Simulation summary

r2SCAN+rVV10 run on CuAu-type NiPt finished: bulk modulus = 245 GPa
DFT-r2SCAN run on La2 Mg6 Sn3 (space group P-62m, #189) finished: bulk modulus = 49 GPa
r2SCAN+D4 run on F3 I1 O1 (space group P212121, #19) finished: bulk modulus = 14 GPa
DFT-r2SCAN run on Hf3ZrO8 (space group P2) finished: bulk modulus = 182 GPa
DFT-r2SCAN run on Ba1 Fe2 O1 S2 (space group Pmmn, #59) finished: bulk modulus = 55 GPa
DFT-r2SCAN run on C1 Se1 Y2 (space group P63/mmc, #194) finished: bulk modulus = 104 GPa
DFT-r2SCAN run on Ag2 Ga2 S3 Se1 (space group C2, #5) finished: bulk modulus = 65 GPa
DFT-r2SCAN run on O5 Sc1 Ti2 (space group Cmcm, #63) finished: bulk modulus = 179 GPa
r2SCAN+rVV10 run on Cu1 S2 Sm1 (space group P21/c, #14) finished: bulk modulus = 88 GPa
DFT-r2SCAN run on Cd1 Mg5 S6 (space group P31m, #157) finished: bulk modulus = 60 GPa
r2SCAN+rVV10 run on Cu2 K2 S4 Th1 (space group C2/m, #12) finished: bulk modulus = 45 GPa
DFT-r2SCAN run on Cu2 Hg4 Sc3 (space group P-6, #174) finished: bulk modulus = 94 GPa
DFT-r2SCAN run on 3R-CuAlO2 finished: bulk modulus = 188 GPa [expt.: bulk modulus = 200 GPa (high-pressure X-ray diffraction)]
r2SCAN+U run on Cu1 F2 O3 W1 (space group P21/m, #11) finished: bulk modulus = 84 GPa
r2SCAN+rVV10 run on Pt1 Sb2 Sr1 (space group Cmcm, #63) finished: bulk modulus = 71 GPa
DFT-r2SCAN run on Al1 Mg1 O4 Sc1 (space group P2/m, #10) finished: bulk modulus = 179 GPa [expt.: Al1 Mg1 O4 Sc1 (rhombohedral YbFe2O4-type layered, R-3m): bulk modulus = 143 GPa (300 K, high-pressure synchrotron powder XRD)]
DFT-r2SCAN run on S1 Se1 Zn2 (space group P-4m2, #115) finished: bulk modulus = 71 GPa
DFT-r2SCAN run on Ti5Ge3 (space group P63/mcm) finished: bulk modulus = 139 GPa
DFT-r2SCAN run on face-centered cubic Y finished: bulk modulus = 38 GPa [expt.: Y (hexagonal, P63/mmc): bulk modulus = 41.2 GPa]
DFT-r2SCAN run on Fe3 Sc2 Si1 (space group P63/mmc, #194) finished: bulk modulus = 126 GPa
DFT-r2SCAN run on Sb1 Sc4 Te3 (space group I4/mmm, #139) finished: bulk modulus = 67 GPa
DFT-PBEsol run on N4 Ta3 Zr1 (space group Pm-3m, #221) finished: bulk modulus = 335 GPa
DFT-r2SCAN run on Cu1 Hf1 S3 Tl1 (space group Cmcm, #63) finished: bulk modulus = 48 GPa
DFT-r2SCAN run on Ag5 Mg1 (space group Cmmm, #65) finished: bulk modulus = 93 GPa